{"formula": "CrNiP", "sg": "P-62m", "xc": "rMS-RPBEl", "heat of formation [eV atom⁻¹]": -0.52}
{"formula": "tetragonal SrCa2Zn", "sg": "P4/mmm", "xc": "OFR2", "heat of formation [eV atom⁻¹]": -0.08}
{"formula": "orthorhombic YCoIn2", "sg": "Cmcm", "xc": "PET-OMat-S (machine-learned potential)", "heat of formation [eV atom⁻¹]": -0.31}
{"formula": "monoclinic ZrS2", "sg": "C2/m", "xc": "DFT-r2SCAN", "heat of formation [eV atom⁻¹]": -1.77, "measured": "ZrS2 (P-3m1): formation enthalpy = -573 kJ/mol (powder, assessed value from the OECD NEA thermochemical review)"}
{"formula": "rhombohedral KInCl3", "sg": "R3", "xc": "DFT-PBEsol", "heat of formation [eV atom⁻¹]": -1.46}
{"formula": "tetragonal CaAgPtGe2", "sg": "I-4m2", "xc": "BLYP", "heat of formation [eV atom⁻¹]": -0.47}
{"formula": "cubic CaMgAgEu", "sg": "F-43m", "xc": "DFT-HSE06", "remark": "not the ground state", "heat of formation [eV atom⁻¹]": -0.12}
{"formula": "In2Sb2SeSTe4", "sg": "Cm", "xc": "rVV10", "heat of formation [eV atom⁻¹]": -0.27}
{"formula": "monoclinic ordered Al1.5Ga0.5PBi", "sg": "C2", "xc": "DFT-HSE06", "heat of formation [eV atom⁻¹]": -0.30}
{"formula": "rhombohedral Na2ScInBr6", "sg": "R3", "xc": "r²SCAN+SOC", "heat of formation [eV atom⁻¹]": -1.74}
{"formula": "rhombohedral RbBrCl2", "sg": "R-3m", "xc": "DFT-HSE06", "heat of formation [eV atom⁻¹]": -1.08, "measured": "RbBrCl2 (phase not stated): formation enthalpy = -116.2 kcal/mol (298 K)"}
{"formula": "CaHgI2", "sg": "R-3m", "xc": "rev-vdW-DF2", "heat of formation [eV atom⁻¹]": -1.46}
{"formula": "monoclinic ZnMoS4", "sg": "P2/c", "xc": "DFT (LDA)", "remark": "doubtful: it includes the strain energy of another functional's geometry", "heat of formation [eV atom⁻¹]": -0.47}
{"formula": "monoclinic SnSi2Ge3", "sg": "Cm", "xc": "DFT-r2SCAN", "heat of formation [eV atom⁻¹]": 0.05}
{"formula": "tetragonal Ba2IrZnN", "sg": "P4/mmm", "xc": "DFT-r2SCAN", "heat of formation [eV atom⁻¹]": -0.48}
{"formula": "orthorhombic CsBa2TaO5", "sg": "Immm", "xc": "DFT (LDA)", "remark": "doubtful: it includes the strain energy of another functional's geometry", "heat of formation [eV atom⁻¹]": -2.99}